{"compound": "orthorhombic Sc5As4Te", "space_group": "Immm", "method": "r2SCAN", "formation enthalpy [eV per atom]": -1.55}
{"compound": "Ba2BiInSe5", "space_group": "Cmc21", "method": "HSE06", "calculated smallest direct band-gap energy Eg,dir [eV]": 2.09, "bandgap calculated with spin–orbit coupling (SOC) [eV]": 1.64, "lab value": "optical gap = 1.4 eV (powder, 298 K, diffuse reflectance)"}
{"compound": "hexagonal Rh2BiSb(10-10) surface", "space_group": "P-6m2", "method": "r2SCAN+rVV10", "surface formation energy [J m⁻²]": 1.18}
{"compound": "AgCdInS3", "space_group": "Cm", "method": "r2SCAN", "magnetization M [Bohr magnetons per atom]": 0.00}
{"compound": "AgCd2AlTe4", "space_group": "I-42m", "method": "HSE06", "magnetization M [Bohr magnetons per atom]": 0.00}
{"compound": "tetragonal OsBe15Sn16As32", "space_group": "P-4", "method": "r2SCAN", "shear elastic modulus [GPa]": 37, "Young modulus [GPa]": 95}
{"compound": "tetragonal Tb4Bi3Te", "space_group": "I4/mmm", "method": "RPBE", "remark": "+1.61 eV on another face", "RPBE adsorption energy difference ΔE_H − ΔE_OH [eV]": 1.24}
{"compound": "monoclinic sodium triniobate", "space_group": "P2_1/m", "system": "spin polarisation off", "method": "r2SCAN", "formation enthalpy [eV per atom]": -2.74}
{"compound": "cubic K2Pb2O3", "space_group": "I2_13", "method": "r2SCAN", "density [g/cc]": 5.95, "E_compound − E_competing phases [meV atom⁻¹]": -55, "cohesive energy of the solid [eV per atom]": 3.69, "lab value": "density = 5.98 g/cm³ (cubic)"}
{"compound": "orthorhombic Rb3GaSb2(031) surface", "space_group": "Ibam", "method": "r2SCAN+rVV10", "surface formation energy [J m⁻²]": 0.30}
{"compound": "monoclinic CsNi(SCN)3(010) surface", "space_group": "P2_1/c", "method": "the study of adsorption in HSE06 (starting from r2SCAN+rVV10's structures)", "HSE06 adsorption energy of CO [eV]": -0.08}
{"compound": "monoclinic TeSO4", "space_group": "Cc", "system": "Te-site Bi (Bi_Te)", "method": "r2SCAN, against HSE06's band edges", "defect acceptor level above the valence band edge [eV]": 1.17, "trap depth of the deepest defect level, relative to the nearest band edge [eV]": 1.17}
{"compound": "monoclinic Sm2MnTiO6", "space_group": "P2_1/c", "method": "r2SCAN+U+rVV10", "formation enthalpy [eV per atom]": -3.40}
{"compound": "CuTaO3", "space_group": "C2/m", "method": "r2SCAN", "energy of the self-trapped electron level below the conduction band edge [eV]": 0.57, "electron self-trapping energy [eV]": 0.25, "depth of the small electron polaron state localised on tantalum [eV]": 0.57}
{"compound": "monoclinic Li2Ni3AlO6(10-1) surface", "space_group": "C2", "method": "r2SCAN", "cation-site H2O adsorption energy [eV]": -0.66, "cation-site CO adsorption energy [eV]": -0.72, "ΔΔE_ads(CO − H2O) at a metal/metalloid ion site [eV]": -0.06}
{"compound": "orthorhombic barium monoaluminate", "space_group": "P2_12_12_1", "method": "HSE06", "calculated electronic band gap [eV]": 5.74, "lab value": "BaAl2O4 (P63): band gap = 5.8 eV (approximate)"}
{"compound": "triclinic Cu9Co3B8O24", "space_group": "P1", "system": "neutral O vacancy (V_O), O-rich", "method": "r2SCAN+U", "ΔEf [eV]": 2.88}
{"compound": "cristobalite-type gallium orthophosphate", "space_group": "C222_1", "method": "HSE06", "calculated electronic band gap [eV]": 6.61, "lab value": "GaPO4 (P3121): band gap = 7.1 eV"}
{"compound": "RbBaPS4", "space_group": "Pnma", "method": "HSE06", "calculated electronic band gap [eV]": 3.26}
{"compound": "orthorhombic NaGdGeO4", "space_group": "Pnma", "method": "PBE0", "remark": "the magnetic order is undecided", "maximum atomic magnetic moment μ_max [μ_B]": 6.86, "magnetization [T]": 0.00, "energy advantage of parallel spin alignment over the best alternative arrangement [meV per magnetic atom]": 0.0, "lab value": "saturation moment per atom = 1.01 μB (polycrystal, in a saturating field, 0.4 K, saturation magnetisation in fields up to 7 T)"}
{"compound": "cubic SnGe(210) surface", "space_group": "F-43m", "method": "r2SCAN", "surface formation energy [J m⁻²]": 0.87}
{"compound": "cubic Ti4BN3", "space_group": "Pm-3m", "method": "r2SCAN", "mean atomic volume [Å3/atom]": 9.9}
{"compound": "orthorhombic LiAlTiO4", "space_group": "Imma", "method": "DD-r2SCANH", "DD-r2SCANH minimum direct gap minus fundamental gap [eV]": 0.00}
{"compound": "monoclinic Sr5Ge2N6", "space_group": "C2/c", "method": "r2SCAN+rVV10", "magnetization M [Bohr magnetons per atom]": 0.00}
{"compound": "tetragonal Ca2FeRuB2", "space_group": "P-4m2", "method": "r2SCAN+rVV10", "mean atomic volume [Å3/atom]": 18.8}
{"compound": "tetragonal Ba4Hf3O10", "space_group": "I4/mmm", "method": "HSE06", "calculated smallest direct band-gap energy Eg,dir [eV]": 5.29, "density [g/cc]": 7.88, "E_compound − E_competing phases [meV atom⁻¹]": 0}
{"compound": "monoclinic HgSnSe", "space_group": "P2_1/m", "method": "r2SCAN+rVV10", "density [g/cc]": 7.74, "E_compound − E_competing phases [meV atom⁻¹]": 72, "cohesive energy of the solid [eV per atom]": 2.53, "DOS(EF) [per eV per atom]": 0.10}
{"compound": "tetragonal AgZn2GaS4", "space_group": "I-4", "method": "G0W0@r2SCAN (with r2SCAN's spin-orbit coupling added)", "calculated minimum direct band gap (G0W0+SOC) [eV]": 2.60, "calculated Eg,dir − Eg (G0W0+SOC) [eV]": 0.00}
{"compound": "Pd5B2", "space_group": "C2/c", "system": "(310) surface", "method": "r2SCAN", "work function φ [eV]": 4.92}
{"compound": "monoclinic lithium tetrabromopalladate(II)", "space_group": "C2/m", "method": "r2SCAN+rVV10", "bulk modulus B [GPa]": 22}
{"compound": "rhombohedral Bi2GeTe4", "space_group": "R-3m", "method": "HSE06+D3", "calculated electronic band gap [eV]": 0.77, "lab value": "band gap = 0.18 eV"}
{"compound": "Ba2In2O5", "space_group": "Ima2", "system": "gap: G0W0, wavelength: 589, thickness: 500", "method": "r2SCAN with independent particles and G0W0's gap", "spread in the absorption edge across light polarizations [eV]": 0.16, "optical absorption coefficient α at 589 nm [per μm]": 0.00, "maximum theoretical power conversion efficiency (PCE) of a solar absorber layer 500 nm thick [%]": 1.4, "electronic contribution to the relative permittivity at the independent-particle level": 3.81}